| compound | space group | system | theory | remark | result | expt. |
|---|---|---|---|---|---|---|
| SrSiF6 | R-3 | - | DFT (PBEsol) | - | calculated smallest direct gap 7.231 eV | - |
| CuCs5O2Te | P4/mmm | at 0.5 GPa | HSE06 hybrid DFT | - | calculated smallest direct gap 1.960 eV | - |
| Ga4CN2O | I-42m | on the lattice of Al4CN2O | r2SCAN meta-GGA | - | calculated smallest direct gap 2.569 eV | - |
| Al3CuAs2Te2 | P-4m2 | on the lattice of CuGa3As2Te2 | HSE06 hybrid DFT | - | calculated smallest direct gap 1.598 eV | - |
| Ga4ZnAs4S | R3m | - | AM05 | - | calculated smallest direct gap 0.559 eV | - |
| Ga2ScN3 | Immm | on the lattice of ScIn2N3 | r²SCANh | - | calculated smallest direct gap 1.290 eV | - |
| ordered Zn0.5Cd0.25Hg0.25S0.75Se0.25 | Pm | - | GW (G₀W₀@HSE06) | - | calculated smallest direct gap 1.843 eV | - |
| ordered In0.5Al0.5N | P3m1 | -1.5% uniaxial strain along [0001] | HSE06 hybrid DFT | - | calculated smallest direct gap 1.857 eV | In0.5Al0.5N (alloy, wurtzite, P63mc): optical gap = 2.56 eV (film, sputtered on sapphire, degenerate n-type 10^20-10^21 cm-3, Burstein-Moss shifted) |
| Li3YSc2S3Te3 | P31m | +1.6% biaxial strain in the (10-10) plane | HISS | - | calculated smallest direct gap 2.806 eV; energy relative to the unstrained cell 3.473 meV/atom; mean in-plane stress, positive in tension 1.387 GPa | - |
| Na6H4IBr | C2/m | - | DD-r²SCANH | - | calculated smallest direct gap 5.229 eV | - |
| ordered Ga1.5Al1.5P2Bi | Pmm2 | - | HSE06 hybrid DFT | - | calculated smallest direct gap 0.870 eV | - |
| InS | Pnnm | - | mBJ | doubtful: the result may owe much to the strain of another method's geometry | calculated smallest direct gap 2.437 eV | smallest direct gap = 2.45 eV (single crystal, 290 K, electroreflectance) |
| Al3LiAs2Se2 | P-4m2 | - | HSE06 hybrid DFT | - | calculated smallest direct gap 2.640 eV | - |
| In5Al3P8 | Cm | on the lattice of In5Al3As8 | DFT (PBEsol) | - | calculated smallest direct gap 0.703 eV | - |
| AgSeO3 | P2_1/m | - | HSE06 hybrid DFT | - | calculated smallest direct gap 2.524 eV | - |
| ordered In0.2Al0.8P0.6As0.4 | Imm2 | -2.4% biaxial strain in the (001) plane | DD-r²SCANH | - | calculated smallest direct gap 2.621 eV | - |